Simulation summary

* rhombohedral NiGaGe [No. 166]: r²SCAN average volume per atom 15 A^3/atom
* Cs6AlSb3 [P21/m]: r2SCAN+rVV10 average volume per atom 44 A^3/atom; vs lab value: volume 44.02 Å³/atom (diffraction)